Calculated properties

Zn2STe (No. 160) (+2.25% strain applied along the [0001] axis) was studied in GGA-PBEsol, where its volume equals 24.3 Å^3/atom.
Cs2ClBr (No. 123) (+3.6% isotropic strain within the (001) plane) was studied in DFT-LDA, where its volume equals 35.6 Å^3/atom.
ZrHfBa2O6 (No. 123) (-1.5% strain applied along the [110] axis) was studied in SevenNet-0 (machine-learned potential), where its volume equals 15.0 Å^3/atom.
WS3 (tungsten trisulfide) (No. 221) was studied in DFT-LDA, where its volume equals 24.4 Å^3/atom.
NiVAs (No. 62) was studied in GGA-PBE, where its volume equals 13.1 Å^3/atom.
Within GGA-PBE, Nb2Ta2Co4Si7 (No. 139) is found to have a volume of 13.1 Å^3/atom.
Within Tersoff (force field), SiGe11 (P3m1) (-1.5% uniaxial strain along [11-20]) is found to have a volume of 22.2 Å^3/atom.
NbW3S4Se4 (Pm) was studied in DFT-LDA, where its volume equals 18.6 Å^3/atom.
Within GGA-PBEsol, BiScO3 (No. 194) is found to have a volume of 15.0 Å^3/atom. In the lab, BiScO3 (C2) shows a volume of 13.73 Å³/atom (diffraction).
SnHfO4 (Cmmm) was studied in revTPSS, where its volume equals 12.5 Å^3/atom.
Within PBE+D3, In3PAs2 (No. 156) is found to have a volume of 28.1 Å^3/atom.
Ti7C3N4 (No. 107) was studied in GGA-PBEsol, where its volume equals 9.6 Å^3/atom.
Within r²SCAN, SnSi3C4 (Amm2) is found to have a volume of 11.7 Å^3/atom.
Within PET-MAD-S 1.6 (machine-learned potential), PtPdTe4 (P2/m) (+1% biaxial strain in the (001) plane) is found to have a volume of 26.2 Å^3/atom.
Within GGA-PBEsol, Ge3TiO8 (No. 215) is found to have a volume of 9.2 Å^3/atom.
SnLi2BaSe4 (No. 121) was studied in GGA-PBE, where its volume equals 27.9 Å^3/atom.